Calculated properties

Heusler Ni2HfAl in Fm-3m was studied in isotropic Eliashberg theory in r2SCAN, where its r2SCAN superconducting transition temperature from isotropic Eliashberg theory equals 2.7 K. Experiment gives it a superconducting temperature of 0.74 K.
Within Meep, on r2SCAN, PtAg7 in #225 is found to have a dense-line contrast of the mask of 96.0 % and a mask ΔBF between two pitches of 10.6 nm.
Within r2SCAN, CaPb2RuO6 in #14 is found to have a modulus of rigidity (G) of 37 GPa and a Young modulus of 100 GPa.
ThCo2Ga3 in #191 was studied in r2SCAN, from the optical spectrum, where its plasma frequency ωp of the free electrons equals 1.76 eV.